Calculated properties

r2SCAN predicts that orthorhombic BaLaAuSi3 (#38) has a theoretical band gap of 0.00 eV.

HSE06@PBE predicts that Cd3SiO5 (P4/nmm) (+1% biaxial strain in the (001) plane) has a theoretical band gap of 2.45 eV.

TASK predicts that trigonal InGaAs2 (#156) has a theoretical direct band gap of 0.736 eV. In experiments on Ga0.5In0.5As (alloy, F-43m), the band gap is 0.81 eV.

EDIP (force field) predicts that wurtzite SiC (initialized in the wurtzite phase) has a Hill shear modulus of 152.3 GPa, an E_VRH of 373.0 GPa, an elastic tensor component C11 of 437.0 GPa, an elastic tensor component C12 of 128.7 GPa, an elastic tensor component C13 of 112.2 GPa and an elastic tensor component C33 of 453.1 GPa. Experiment gives SiC (phase not stated) a Young's modulus of 450 GPa (ceramic, 298 K). Experiment gives SiC (α, P63mc) a shear modulus of 177 GPa (ceramic, sintered).

rev-vdW-DF2 gives tetragonal HgBr (#139) (+0.8% [100] uniaxial strain) an average electron effective mass of 0.32 mₑ.

r2SCAN+rVV10 predicts that monoclinic TiPdTe4 (#10) has a mean density of states in a window of roughly ±0.4 eV centred on EF of 0.533 states/eV per atom.

PBEsol predicts that rhombohedral In5Al2P2As5 (#160) has a theoretical direct band gap of 0.192 eV.

PBE predicts that a free-standing 2D crystal of Si2AsP (biaxial in-plane strain ε = -1%) has a theoretical band gap of 1.78 eV.

HSE03 gives orthorhombic SrCaTi2O6 (#65) a theoretical direct band gap of 3.439 eV.

LDA gives a free-standing 2D crystal of HfSeTe a work function Φ of 5.03 eV.

PBE gives cubic perovskite CsPbCl3 a D_calc of 3.937 g/cm³, a mean nearest-neighbor separation of 3.103 Å, a lattice parameter along the a axis of 5.732 Å and a mean Cl-site bond distance (CN = 2) of 2.866 Å. Experimentally, it has a density of 4.168 g/cm³ (cubic perovskite, 323 K, X-ray density) and a = 5.605 Å (diffraction).

GW (G₀W₀@PBE) predicts that cubic CsPbBr3 has a theoretical direct band gap of 2.473 eV.

MS2 gives orthorhombic RuCo3Cu2 (#47) (remark: doubtful: it includes the strain energy of another functional's geometry) a formation energy per atom of 0.17 eV/atom.

PBE+D3(BJ) gives trigonal WHfS3Te (#156) a theoretical band gap of 0.00 eV.

REBO (force field) gives a free-standing 2D crystal of MoS2 (+1% uniaxial strain along the shortest lattice vector) an E_strained − E_unstrained of 1.260 meV atom⁻¹ and a 2D uniaxial stress σ (positive in tension) of 1.391 N/m.

Stillinger-Weber (force field) predicts that wurtzite GaN (#186) (-2.4% [1-100] uniaxial strain) (remark: without LO-TO splitting) has a highest Γ-point phonon frequency of 876 cm⁻¹. In experiments on unstrained GaN (P63mc), the highest zone-centre phonon is 692 cm⁻¹ (300 K, inelastic x-ray scattering).

PBE gives cubic Cu3Co (#225) (remark: not the ground state) a formation energy per atom of 0.21 eV/atom.

revPBE gives hexagonal LiPd (#187) a volume per atom of 14.5 Å³ per atom. Measurements on it find a volume of 13.70 Å³/atom (diffraction).

PBEsol gives tetragonal MnNiF4 (#125) a magnetization M of 0.50 μB/atom.

PBE predicts that monoclinic Ta2W3 (#12) has a mean density of states in a window of roughly ±0.2 eV centred on EF of 0.523 states/eV per atom.

LAK predicts that RuCo2NiSi8 (R3m) (-2% biaxial strain in the (10-10) plane) has a mean density of states in a window of roughly ±0.4 eV centred on EF of 0.300 states/eV per atom.

LDA predicts that rhombohedral TiW2Se6 (#148) has a volume per atom of 19.4 Å³ per atom.

MACE-MPA-0 (machine-learned potential) predicts that orthorhombic TlIn3SbBi3 (#38) ((001) biaxial strain, ε = +1.5%) has a volume per atom of 31.3 Å³ per atom.

PBE predicts that thortveitite-type Y2Si2O7 ((100) biaxial strain, ε = -0.8%) has a theoretical direct band gap of 4.865 eV.

PBEsol predicts that tetragonal NiCu2Zn (#123) ((001) biaxial strain, ε = +1.6%) has a mean density of states in a window of roughly ±0.2 eV centred on EF of 0.278 states/eV per atom, a Fermi velocity averaged over the Fermi surface of 6.776 10⁵ m/s, an E_strained − E_unstrained of 3.277 meV atom⁻¹ and a direction-averaged in-plane stress σip (positive for tension) of 2.785 GPa.

PBE gives trigonal BeZnSeTe (#156) ((0001) biaxial strain, ε = -0.75%) an E_strained − E_unstrained of 1.110 meV atom⁻¹ and a direction-averaged in-plane stress σip (positive for tension) of -0.973 GPa.

PET-OMAD-S (machine-learned potential) gives InN (P63/mmc) a volume per atom of 13.0 Å³ per atom. Experiment gives InN (P63mc) a volume of 15.39 Å³/atom (diffraction).

PBEsol gives Zr2FeBiTe2 (P-4m2) (+3% biaxial strain in the (001) plane, other dimensions held) a mean nearest-neighbor separation of 2.969 Å, a d_min(Te–first shell) of 3.025 Å and a first-shell Te bond distance (max.) of 3.158 Å.

AM05 predicts that orthorhombic Ag3Cu3Sn2 (#25) has a theoretical band gap of 0.00 eV.

r2SCAN+D3(BJ) predicts that monoclinic Mo4SSe7 (#6) (+1% [100] uniaxial strain) has a theoretical band gap of 0.90 eV.

PBE predicts that cubic CrN (-3% [111] uniaxial strain) (remark: not the ground state) has a lattice parameter along the a axis of 4.132 Å, a D_calc of 6.222 g/cm³, a mean nearest-neighbor separation of 2.066 Å, a d_min(N–first shell) of 2.066 Å, a first-shell N bond distance (max.) of 2.066 Å and a mean lateral strain ε_lat of 0.765 %. As measured, unstrained CrN (B1, Fm-3m) has a density of 6.1 g/cm³ (X-ray density). As measured, unstrained CrN (cubic, Fm-3m) has a = 4.15 Å (298 K).

r2SCAN+D3(BJ) gives tetragonal Ge2CO2 (#119) (+1% biaxial strain in (001), no Poisson relaxation) a theoretical direct band gap of 1.900 eV.